Calculated properties

Crystal & Space group & Case & Method & Remark & Volume [Å³/atom] & experiment \\
\hline
SnPt$_{5}$Si & P4/mmm & - & r²SCAN & - & 15.9 & - \\
Mg2C3 & C2/m & - & GGA-PBEsol & - & 10.8 & - \\
Mo$_{6}$Ta & R$\bar{3}$m & -1% biaxial strain in the (0001) plane & HSE & - & 15.6 & - \\
ZnCo$_{2}$ScGe$_{2}$ & P$\bar{3}$m1 & - & r²SCAN & - & 14.3 & - \\
YCaSe$_{2}$ & R$\bar{3}$m & - & rVV10 & - & 25.3 & - \\
niobium gallium carbide MAX phase & - & +2.4% biaxial strain in the (11-20) plane & r2SCAN+D3(BJ)-ATM & - & 14.8 & - \\
Ag2Al & I4/mmm & - & EAM (force field) & doubtful: it relaxed to a cell whose proportions differ from the given one's by over 8% & 17.5 & - \\
Cd$_{2}$Li$_{2}$Cs$_{2}$Te$_{3}$Se & C2 & - & HSE & - & 33.3 & - \\
Al$_{2}$InCNO & R$\bar{3}$m & - & r²SCAN & - & 11.6 & - \\
hafnium silicate & I4$_{1}$md & - & PET-OMAD-S (machine-learned potential) & - & 10.1 & HfSiO4 (I41/amd): volume 10.73 Å³/atom (diffraction) \\
MgSnBr6 & R-3 & +3% biaxial strain in the (0001) plane & HISS+SOC & - & 29.7 & - \\
ZnPdRuY$_{2}$ & Imm2 & - & r²SCAN & - & 20.2 & - \\
OsMn$_{5}$ & Cmmm & - & GGA-PBEsol & doubtful & 11.3 & - \\
In6P3BiSb2 & P3m1 & - & LDA & - & 29.6 & - \\
9R-ZnS & R3m & - & GGA-PBEsol & - & 19.2 & ZnS (10-layer polytype, P63mc): volume 19.76 Å³/atom (diffraction) \\
GaKGeSe$_{3}$S & P1 & - & HISS & - & 28.7 & - \\
Cd5ZnTe2S2Se2 & Cm & - & r²SCAN & - & 28.5 & - \\
Pb3Bi2Se6 & R-3m & - & r2SCAN+rVV10 & - & 28.9 & - \\
AlMgSr & P4/nmm & - & PET-OMAD-S (machine-learned potential) & - & 28.5 & - \\
rutile niobium dioxide & P4$_{2}$/mnm & - & MACE-MPA-0 (machine-learned potential) & - & 12.2 & NbO2 (I41/a): volume 11.71 Å³/atom (diffraction) \\
antifluorite rubidium oxide & - & - & r²SCAN & - & 25.7 & volume 25.52 Å³/atom (diffraction) \\
HgScCsBr$_{6}$ & P312 & at 1 GPa & GGA-PBEsol & - & 35.2 & - \\
FeSc$_{3}$O & Pm$\bar{3}$m & - & r²SCAN & - & 16.5 & - \\
Al$_{2}$Zn$_{3}$MgBa$_{4}$ & Cm & - & LDA & - & 27.7 & - \\
BaPbO3 & R-3 & - & optB88-vdW & - & 17.8 & BaPbO3 (C2/m): volume 15.47 Å³/atom (diffraction) \\
AlGaZnS$_{2}$O$_{2}$ & C2 & - & HSE & - & 16.6 & - \\
NiCo$_{7}$Ti$_{4}$ & P2/m & - & r²SCAN & - & 11.9 & - \\
AlInP$_{2}$ & P$\bar{4}$m2 & +3% biaxial strain in the (001) plane & GFN1-xTB (tight binding) & - & 24.2 & - \\
HgCsF & P4/nmm & - & HSE & doubtful: it relaxed to a cell whose proportions differ from the given one's by over 8% & 33.1 & - \\
Sc$_{2}$GeTe & R$\bar{3}$m & - & GGA-PBEsol & - & 22.4 & - \\
AlB$_{4}$N$_{5}$ & I$\bar{4}$ & +4.5% biaxial strain in the (001) plane & GGA-PBEsol & - & 7.1 & - \\
TaAsO & P2$_{1}$/c & - & r²SCAN & - & 15.5 & - \\